Calculated properties

SrGeNb2O8 (C2/m) | mBEEF | calculated band gap Eg 4.4 eV
orthorhombic SiGe (Pmna) | DFT (LDA) | maximum phonon frequency at Γ (simulation cell) 498.7 cm⁻¹
rhombohedral MgY₂HfO₆ (R3̄) | DFT-PBEsol | stiffness matrix element C13 39.43 GPa | stiffness matrix element C33 125.1 GPa | stiffness matrix element C44 48.79 GPa | Poisson's ratio νH in the Hill approximation 0.245 | polycrystalline P-wave velocity 5.710 km s⁻¹ | S-wave velocity of the polycrystalline material 3.320 km s⁻¹
tetragonal TiSnO₄ (I4₁md) | r2SCAN+D3(BJ)-ATM (remark: without LO-TO splitting) | highest phonon wavenumber at q = 0 (without LO–TO splitting) 787 cm⁻¹
tetragonal HfNbCu₂Si₄ (P4mm), constrained to the TiNbCu₂Si₄ lattice | r2SCAN+SOC | density of states within about 0.2 eV of the Fermi energy 0.177 states/eV per atom
KLi2BiS4 (I-42m) | r2SCAN+D4 | average high-frequency dielectric constant 5.034 | isotropically averaged refractive index n(λ → ∞) 2.244
Ca4AuGa (P4/mmm), on the lattice of Sr4AuGa | DFT-PBEsol | density of states within about 0.2 eV of the Fermi energy 0.757 states/eV per atom | Drude ħω_p (rms average over x, y and z) 3.644 eV | ab-plane unscreened plasma frequency 3.847 eV | free-carrier plasma energy in the c direction 3.199 eV | product of resistivity and electron mean free path, averaged over directions 21.39 10⁻¹⁶ Ω m² | product of resistivity and electron mean free path in the ab plane 18.89 10⁻¹⁶ Ω m²
tetragonal Rh₃NiAl₄ (P4/mmm) | optB88-vdW | density of states within about 0.2 eV of the Fermi energy 0.424 states/eV per atom
monoclinic Cs₂WO₂F₄ (C2/m) | r2SCAN+D3(BJ)-ATM | calculated band gap Eg 2.8 eV
NO2 (Im-3), at 4 GPa | PET-MAD-S 1.6+D3(BJ) (machine-learned potential) (remark: without LO-TO splitting) | highest phonon wavenumber at q = 0 (without LO–TO splitting) 1806 cm⁻¹; vs experimental value: NO2 (Im-3) at ambient pressure: highest zone-centre phonon 1724 cm⁻¹ (Raman)
monoclinic InAlPSb (P2₁/m) | DFT-r2SCAN | calculated band gap Eg 0.0 eV
cubic Ag (Fm3̄m), +2% strain along [110], no Poisson relaxation | WC | density of states within about 0.2 eV of the Fermi energy 0.262 states/eV per atom | avg. Fermi velocity vF 14.39 10⁵ m/s | Drude ħω_p (rms average over x, y and z) 9.219 eV | product of resistivity and electron mean free path, averaged over directions 8.495 10⁻¹⁶ Ω m² | elastic strain energy 3.576 meV per atom | σ_uniaxial (tensile > 0) 3.264 GPa; vs experimental value: unstrained Ag (Fm-3m): plasma energy 9.2 eV (Drude plasma energy)
orthorhombic Pt₂IrZn (Cmmm) | DFT-HSE06 | compression modulus 262 GPa
Pb2SeS (C2/m) | DFT-PBEsol | calculated direct band gap 0.192 eV; vs experimental value: PbS0.5Se0.5 (alloy, Fm-3m): band gap 0.33 eV (300 K)
tetragonal In₂TeSe (P4mm) | MACE-MPA-0 (machine-learned potential) | V/N 29 Å^3/atom
orthorhombic Rb₃Na₂I₅ (Immm) | r2SCAN+D3(BJ)-ATM | enthalpy of formation -1.8 eV atom⁻¹